compound; symmetry; measured; theory; volume [Å³ per atom]
Cs2Li2UTe4; C2/m, monoclinic; -; r2SCAN+rVV10; 35
La5NiZn2; Pbam, orthorhombic; -; r²SCAN; 29
Rh3S8; R-3, rhombohedral; -; r²SCAN; 17
KSbSiS4; P21/c, monoclinic; -; r2SCAN+rVV10; 25
BaIn2Te4; I422, tetragonal; -; r2SCAN+rVV10; 37
DyAcPdTe3; P21/m, monoclinic; -; r2SCAN+rVV10; 30
Mg4PdPt; C2/m, monoclinic; -; r²SCAN; 18
SrPdZn; P63/mmc, hexagonal; -; r²SCAN; 24
Nb3Cr8Si8; Pnma; -; r²SCAN; 13
NbPOCl8; Pnma, orthorhombic; -; r2SCAN+rVV10; 26
Cs3NaPu2Cl9; P-3m1; -; r2SCAN+U; 34
Y4PtAsSe2; P2/m; -; r²SCAN; 25
CaCo2B2; I4/mmm, tetragonal; -; r²SCAN; 12
Sn3AsS6; P21/m; -; r2SCAN+rVV10; 24
Nb3CoC; Cmcm; -; r²SCAN; 14
CPO2NF2; I-4, tetragonal; volume 14.95 Å³/atom (135 K, diffraction); r2SCAN+rVV10; 14
Cr(SeO3)F; P-1; -; r2SCAN+U; 12
La2NiZn3Ge4; P-4m2, tetragonal; -; r²SCAN; 19
Rb2Sr2UO6; C2/m, monoclinic; -; r²SCAN; 20
Ag2Cr3TaS8; P2/m, monoclinic; -; r²SCAN; 19
Na2ErBiS4; P2/m, monoclinic; -; r²SCAN; 23
Y5Ir4Au; P4/mmm, tetragonal; -; r²SCAN; 21
Cu8Zn3Si; P1, triclinic; -; r²SCAN; 12
BaCuIn6; P4/mmm, tetragonal; -; r²SCAN; 26